Q: What does PET-OMAD-S (machine-learned potential) give for ZnHgSeTe in P3m1 (+3% biaxial strain in the (001) plane)?
A: The lowest q = 0 optical phonon frequency ν<sub>opt</sub> (minus sign if imaginary) is 20.51 cm^-1.

Q: What does PBEsol give for tetragonal Mn<sub>3</sub>FeAl<sub>4</sub> in P4/mmm, tetragonal (biaxially strained by -1.5% in the (110) plane)?
A: The lowest q = 0 optical phonon frequency ν<sub>opt</sub> (minus sign if imaginary) is 127.7 cm^-1.

Q: What does PBEsol give for Cd4SSeTe2 in R3m (biaxial ε_∥ = +0.5%, (0001) plane)?
A: The lowest q = 0 optical phonon frequency ν<sub>opt</sub> (minus sign if imaginary) is 23.72 cm^-1.

Q: What does r2SCAN give for BiSe2 in Ibam?
A: The lowest q = 0 optical phonon frequency ν<sub>opt</sub> (minus sign if imaginary) is -26.72 cm^-1.

Q: What does PBEsol give for trigonal SrPb<sub>2</sub>Te<sub>3</sub> in P-3m1, trigonal?
A: The lowest q = 0 optical phonon frequency ν<sub>opt</sub> (minus sign if imaginary) is 45.54 cm^-1.

Q: What does HSE06 give for orthorhombic BaTiMnP<sub>2</sub>O in Pmmm, orthorhombic (remark: doubtful)?
A: The lowest q = 0 optical phonon frequency ν<sub>opt</sub> (minus sign if imaginary) is 62.57 cm^-1.

Q: What does r²SCAN+D4 give for SrCd2O3 in Immm (on the lattice of SrZn2O3)?
A: The lowest q = 0 optical phonon frequency ν<sub>opt</sub> (minus sign if imaginary) is -212.1 cm^-1, the average ε<sub>∞</sub> is 4.621 and the zero-frequency electronic refractive index (directional average) is 2.150.

Task: estimate the r2SCAN result for cubic HfFe<sub>4</sub>Au in F-43m, cubic.
Answer: lowest q = 0 optical phonon frequency ν<sub>opt</sub> (minus sign if imaginary) 112.2 cm^-1

Q: What does r2SCAN give for cubic ordered VW<sub>0.5</sub>Mo<sub>0.5</sub> in Fm-3m, cubic?
A: The lowest q = 0 optical phonon frequency ν<sub>opt</sub> (minus sign if imaginary) is 192.8 cm^-1.

Q: What does r²SCAN+D3(BJ) give for triclinic AsPO<sub>2</sub>F<sub>6</sub> in P-1, triclinic (external pressure of 2 GPa)?
A: The lowest q = 0 optical phonon frequency ν<sub>opt</sub> (minus sign if imaginary) is 53.41 cm^-1.

Q: What does HSE06 give for triclinic Li<sub>2</sub>ScTlS<sub>2</sub>Se<sub>2</sub> in P1, triclinic (-1.5% strain applied along the [010] axis)?
A: The lowest q = 0 optical phonon frequency ν<sub>opt</sub> (minus sign if imaginary) is 65.82 cm^-1.

Q: What does PBEsol give for Ag3PO4 in P-3m1 (-0.5% uniaxial strain along [11-20])?
A: The lowest q = 0 optical phonon frequency ν<sub>opt</sub> (minus sign if imaginary) is 34.86 cm^-1.

Task: estimate the r²SCAN+D3(BJ) result for rhombohedral ZrSHCl in R3m, rhombohedral (+1.2% strain applied along the [1-100] axis).
Answer: lowest q = 0 optical phonon frequency ν<sub>opt</sub> (minus sign if imaginary) 182.8 cm^-1

Task: estimate the PBEsol result for rhombohedral CuBr<sub>3</sub> in R-3m, rhombohedral.
Answer: lowest q = 0 optical phonon frequency ν<sub>opt</sub> (minus sign if imaginary) 36.31 cm^-1

Task: estimate the r²SCAN+D3(BJ) result for trigonal Pt<sub>3</sub>SeS<sub>3</sub>Te<sub>2</sub> in P3m1, trigonal.
Answer: lowest q = 0 optical phonon frequency ν<sub>opt</sub> (minus sign if imaginary) 31.69 cm^-1

Q: What does HSE03 give for rhombohedral Rb<sub>3</sub>YCl<sub>6</sub> in R-3, rhombohedral (keeping the Rb<sub>3</sub>YBr<sub>6</sub> lattice)?
A: The lowest q = 0 optical phonon frequency ν<sub>opt</sub> (minus sign if imaginary) is 36.32 cm^-1.

Task: estimate the PET-OMat-S (machine-learned potential) result for DyRh2PtB in P4/mmm.
Answer: lowest q = 0 optical phonon frequency ν<sub>opt</sub> (minus sign if imaginary) 81.66 cm^-1

Q: What does HSE06 give for Li2AlInSe4 in I-4?
A: The lowest q = 0 optical phonon frequency ν<sub>opt</sub> (minus sign if imaginary) is 72.96 cm^-1.

Task: estimate the CHGNet 0.3.0 (machine-learned potential) result for rhombohedral Ni<sub>4</sub>Au in R-3m, rhombohedral (external pressure of 4 GPa).
Answer: lowest q = 0 optical phonon frequency ν<sub>opt</sub> (minus sign if imaginary) 20.85 cm^-1

Task: estimate the rVV10 result for trigonal Ge<sub>3</sub>SSe<sub>5</sub> in P3m1, trigonal.
Answer: lowest q = 0 optical phonon frequency ν<sub>opt</sub> (minus sign if imaginary) 19.36 cm^-1

Task: estimate the PET-MAD-S 1.6+D3(BJ) (machine-learned potential) result for Cu2CdSiSSe3 in Cm (-1.6% uniaxial strain along [100]).
Answer: lowest q = 0 optical phonon frequency ν<sub>opt</sub> (minus sign if imaginary) 40.82 cm^-1

Q: What does r2SCAN give for MnPd2Pb in Fm-3m (+2.4% biaxial strain in the (001) plane)?
A: The lowest q = 0 optical phonon frequency ν<sub>opt</sub> (minus sign if imaginary) is 82.59 cm^-1.

Q: What does r2SCAN give for CrB-type yttrium monosilicide (+3% (100) biaxial strain, out-of-plane dimension fixed)?
A: The lowest q = 0 optical phonon frequency ν<sub>opt</sub> (minus sign if imaginary) is 142.8 cm^-1.

Task: estimate the PBEsol result for trigonal HfSn<sub>2</sub>O<sub>6</sub> in P-31m, trigonal (+2.4% strain applied along the [0001] axis).
Answer: lowest q = 0 optical phonon frequency ν<sub>opt</sub> (minus sign if imaginary) 100.3 cm^-1, average ε<sub>∞</sub> 4.668, zero-frequency electronic refractive index (directional average) 2.160 and n<sub>e</sub> − n<sub>o</sub> -0.040

Task: estimate the HSE06 result for orthorhombic TaPt in Pmma, orthorhombic.
Answer: lowest q = 0 optical phonon frequency ν<sub>opt</sub> (minus sign if imaginary) 49.93 cm^-1

Task: estimate the r2SCAN result for tetragonal BeZn<sub>3</sub>S<sub>4</sub> in P-4m2, tetragonal.
Answer: lowest q = 0 optical phonon frequency ν<sub>opt</sub> (minus sign if imaginary) 82.81 cm^-1, average ε<sub>∞</sub> 5.314, zero-frequency electronic refractive index (directional average) 2.305 and n<sub>e</sub> − n<sub>o</sub> 0.017

Task: estimate the PET-OMat-S (machine-learned potential) result for tetragonal La<sub>2</sub>CuZnAl<sub>6</sub> in P4mm, tetragonal.
Answer: lowest q = 0 optical phonon frequency ν<sub>opt</sub> (minus sign if imaginary) 80.44 cm^-1

Task: estimate the PBEsol result for delafossite LaCuO2 in R-3m (+1.2% biaxial strain in the (0001) plane).
Answer: lowest q = 0 optical phonon frequency ν<sub>opt</sub> (minus sign if imaginary) 112.7 cm^-1

Q: What does rev-vdW-DF2 give for 4H-stannic sulfide (external pressure of 2 GPa)?
A: The lowest q = 0 optical phonon frequency ν<sub>opt</sub> (minus sign if imaginary) is 38.66 cm^-1, the average lattice thermal conductivity at 300 K is 9.959 W/m-K, the lattice thermal conductivity κ<sub>⊥</sub> (normal to c) at 300 K is 13.23 W/m-K, the c-axis phonon thermal conductivity κ<sub>ph</sub> at T = 300 K is 3.409 W/m-K and the directionally averaged lattice thermal conductivity at 300 K without isotope scattering is 10.22 W/m-K.
In the lab, SnS2 (P-3m1) shows a thermal conductivity of 3.45 W/(m K) (nanostructure, 16 nm, in the basal plane, 295 K, microfabricated thermoelectric measurement platform).

Task: estimate the PET-OMat-S (machine-learned potential) result for trigonal Pd<sub>2</sub>In<sub>3</sub> in P-3m1, trigonal (+2% strain along [11-20], no Poisson relaxation).
Answer: lowest q = 0 optical phonon frequency ν<sub>opt</sub> (minus sign if imaginary) 73.69 cm^-1

Task: estimate the MEAM (force field) result for trigonal Fe<sub>7</sub>Al<sub>2</sub> in P-3m1, trigonal (external pressure of 3 GPa).
Answer: lowest q = 0 optical phonon frequency ν<sub>opt</sub> (minus sign if imaginary) 108.5 cm^-1

Task: estimate the r2SCAN result for tetragonal YAlSbAsO<sub>8</sub> in I-4m2, tetragonal.
Answer: lowest q = 0 optical phonon frequency ν<sub>opt</sub> (minus sign if imaginary) -219.5 cm^-1, average ε<sub>∞</sub> 3.724, zero-frequency electronic refractive index (directional average) 1.930 and n<sub>e</sub> − n<sub>o</sub> 0.139